In2AlP2As [No. 44] / LDA / electron effective mass: 0.08 m_e
Ga2AlPAs2 [No. 6], -1% biaxial strain in the (001) plane / SevenNet-0 (machine-learned potential) / elastic strain energy: 1.760 meV atom⁻¹ / average of the two in-plane principal stresses (tension taken as positive): -1.268 GPa
GeSi2O6 [No. 21], +1.6% uniaxial strain along [001] / PBEsol / volume per atom: 15 Å3/atom
Co3Al [No. 71] / BLYP / electronic density of states near the Fermi level (within about 0.2 eV): 1.084 states/eV per atom / mean Fermi speed: 2.618 10⁵ m/s / near-EF spin polarization: -63.16 % / maximum atom-resolved spin moment: 1.530 Bohr magnetons
epsilon-FeSi-type NiSi, +2.4% biaxial strain in the (001) plane / LDA / calculated VBM–CBM gap: 0.0 eV; vs lab value: unstrained NiSi (Pnma): band gap 0 eV (a metal, no gap)
Cu3Al [No. 164], at 2 GPa / LDA / volume per atom: 12 Å3/atom
Hf3Zr2C2N3 [No. 8] / PET-OMAD-S (machine-learned potential) / volume per atom: 12 Å3/atom
LiCuMnF4 [No. 74] / r2SCAN / maximum atom-resolved spin moment: 4.610 Bohr magnetons
Zr3Hf3N8 [No. 44] / PBE (remark: without LO-TO splitting) / top zone-centre optical mode: 774 cm^-1
SnSi3 [Fmm2], +1.8% shear strain between [100] and [001] / PBE (remark: doubtful: the gap is so narrow that the bands may be crossed or inverted) / calculated Eg^dir: 0.284 eV
Ba2Zr6BCl17 [No. 87] / MACE-MPA-0+D3(BJ) (machine-learned potential) / volume per atom: 25 Å3/atom; vs lab value: volume 25.01 Å³/atom (diffraction)
Pt2Si3 [No. 194], -1% uniaxial strain along [1-100] / PET-OMat-S (machine-learned potential) / elastic strain energy: 0.540 meV atom⁻¹ / uniaxial stress σ (positive in tension): -1.028 GPa